Simulation summary

LiBaAl3N4 (space group P42/m) by a learned potential, harmonic, on a structure that the potential relaxed and DFT didn't → lowest zone-center optical phonon frequency (MLIP, imaginary shown as negative) 72 1/cm, highest Γ-point phonon frequency without LO-TO splitting (machine-learning potential) 786 1/cm, lowest cell-doubling zone-boundary phonon frequency (MLIP, imaginary modes shown as negative) 62 1/cm, frequency of the most unstable phonon mode with a machine-learned interatomic potential (negative, or 0 if all modes are stable) 0 1/cm, phonon ω_max (MLIP) 855 1/cm, average phonon frequency from a machine-learning interatomic potential 435 1/cm
Ag10Tc(PO4)4F (space group I-4) by a learned potential, harmonic, on a structure that the potential relaxed and DFT didn't → lowest zone-center optical phonon frequency (MLIP, imaginary shown as negative) -52 1/cm, highest Γ-point phonon frequency without LO-TO splitting (machine-learning potential) 1079 1/cm, lowest cell-doubling zone-boundary phonon frequency (MLIP, imaginary modes shown as negative) -56 1/cm, frequency of the most unstable phonon mode with a machine-learned interatomic potential (negative, or 0 if all modes are stable) -56 1/cm, phonon ω_max (MLIP) 1111 1/cm
Sr7Mg4Cd13As16 (space group P-3m1), element: Cd by a learned potential, harmonic, on a structure that the potential relaxed and DFT didn't → lowest zone-center optical phonon frequency (MLIP, imaginary shown as negative) 4 1/cm, highest Γ-point phonon frequency without LO-TO splitting (machine-learning potential) 268 1/cm, lowest cell-doubling zone-boundary phonon frequency (MLIP, imaginary modes shown as negative) 7 1/cm, frequency of the most unstable phonon mode with a machine-learned interatomic potential (negative, or 0 if all modes are stable) 0 1/cm, phonon ω_max (MLIP) 271 1/cm, average phonon frequency from a machine-learning interatomic potential 133 1/cm
Ba3Nb32VO56 (space group Pm), element: V by a learned potential, harmonic, on a structure that the potential relaxed and DFT didn't → lowest zone-center optical phonon frequency (MLIP, imaginary shown as negative) 87 1/cm, highest Γ-point phonon frequency without LO-TO splitting (machine-learning potential) 773 1/cm, lowest cell-doubling zone-boundary phonon frequency (MLIP, imaginary modes shown as negative) 57 1/cm, frequency of the most unstable phonon mode with a machine-learned interatomic potential (negative, or 0 if all modes are stable) 0 1/cm, phonon ω_max (MLIP) 775 1/cm, average phonon frequency from a machine-learning interatomic potential 363 1/cm
Sr5Mg8Hg4PbAs12 (space group C2/m), element: Pb by a learned potential, harmonic, on a structure that the potential relaxed and DFT didn't → lowest zone-center optical phonon frequency (MLIP, imaginary shown as negative) 25 1/cm, highest Γ-point phonon frequency without LO-TO splitting (machine-learning potential) 292 1/cm, lowest cell-doubling zone-boundary phonon frequency (MLIP, imaginary modes shown as negative) 20 1/cm, frequency of the most unstable phonon mode with a machine-learned interatomic potential (negative, or 0 if all modes are stable) 0 1/cm, phonon ω_max (MLIP) 303 1/cm, average phonon frequency from a machine-learning interatomic potential 150 1/cm
Ba3YIn2O4 (space group P21/m) by a learned potential, harmonic, on a structure that the potential relaxed and DFT didn't → lowest zone-center optical phonon frequency (MLIP, imaginary shown as negative) 31 1/cm, highest Γ-point phonon frequency without LO-TO splitting (machine-learning potential) 606 1/cm, lowest cell-doubling zone-boundary phonon frequency (MLIP, imaginary modes shown as negative) -20 1/cm, frequency of the most unstable phonon mode with a machine-learned interatomic potential (negative, or 0 if all modes are stable) -20 1/cm, phonon ω_max (MLIP) 696 1/cm
silica (space group I-43m) by a learned potential, harmonic, on a structure that the potential relaxed and DFT didn't → lowest zone-center optical phonon frequency (MLIP, imaginary shown as negative) 92 1/cm, highest Γ-point phonon frequency without LO-TO splitting (machine-learning potential) 1225 1/cm, lowest cell-doubling zone-boundary phonon frequency (MLIP, imaginary modes shown as negative) 56 1/cm, frequency of the most unstable phonon mode with a machine-learned interatomic potential (negative, or 0 if all modes are stable) 0 1/cm, phonon ω_max (MLIP) 1250 1/cm, average phonon frequency from a machine-learning interatomic potential 574 1/cm [measured: SiO2 (rutile (stishovite), P42/mnm): highest zone-centre phonon = 967 cm⁻¹ (Raman scattering)]
Nb4Al4Si4C11 (space group R-3m) by a learned potential, harmonic, on a structure that the potential relaxed and DFT didn't → lowest zone-center optical phonon frequency (MLIP, imaginary shown as negative) 60 1/cm, highest Γ-point phonon frequency without LO-TO splitting (machine-learning potential) 926 1/cm, lowest cell-doubling zone-boundary phonon frequency (MLIP, imaginary modes shown as negative) 28 1/cm, frequency of the most unstable phonon mode with a machine-learned interatomic potential (negative, or 0 if all modes are stable) 0 1/cm, phonon ω_max (MLIP) 990 1/cm, average phonon frequency from a machine-learning interatomic potential 493 1/cm
Li5Ta24Se49 (space group P3m1) by a learned potential, harmonic, on a structure that the potential relaxed and DFT didn't → lowest zone-center optical phonon frequency (MLIP, imaginary shown as negative) -20 1/cm, highest Γ-point phonon frequency without LO-TO splitting (machine-learning potential) 359 1/cm, lowest cell-doubling zone-boundary phonon frequency (MLIP, imaginary modes shown as negative) -20 1/cm, frequency of the most unstable phonon mode with a machine-learned interatomic potential (negative, or 0 if all modes are stable) -20 1/cm, phonon ω_max (MLIP) 360 1/cm
Lu4Pd3 (space group P4/mmm) by a learned potential, harmonic, on a structure that the potential relaxed and DFT didn't → lowest zone-center optical phonon frequency (MLIP, imaginary shown as negative) -10 1/cm, highest Γ-point phonon frequency without LO-TO splitting (machine-learning potential) 137 1/cm, lowest cell-doubling zone-boundary phonon frequency (MLIP, imaginary modes shown as negative) -21 1/cm, frequency of the most unstable phonon mode with a machine-learned interatomic potential (negative, or 0 if all modes are stable) -21 1/cm, phonon ω_max (MLIP) 141 1/cm
Bi12Ga11BO48 (space group Cmmm) by a learned potential, harmonic, on a structure that the potential relaxed and DFT didn't → lowest zone-center optical phonon frequency (MLIP, imaginary shown as negative) -577 1/cm, highest Γ-point phonon frequency without LO-TO splitting (machine-learning potential) 828 1/cm, lowest cell-doubling zone-boundary phonon frequency (MLIP, imaginary modes shown as negative) -578 1/cm, frequency of the most unstable phonon mode with a machine-learned interatomic potential (negative, or 0 if all modes are stable) -578 1/cm, phonon ω_max (MLIP) 852 1/cm
K17CuC18O18N18 (space group C2) by a learned potential, harmonic, on a structure that the potential relaxed and DFT didn't → lowest zone-center optical phonon frequency (MLIP, imaginary shown as negative) 49 1/cm, highest Γ-point phonon frequency without LO-TO splitting (machine-learning potential) 1599 1/cm, lowest cell-doubling zone-boundary phonon frequency (MLIP, imaginary modes shown as negative) 30 1/cm, frequency of the most unstable phonon mode with a machine-learned interatomic potential (negative, or 0 if all modes are stable) 0 1/cm, phonon ω_max (MLIP) 1601 1/cm, average phonon frequency from a machine-learning interatomic potential 580 1/cm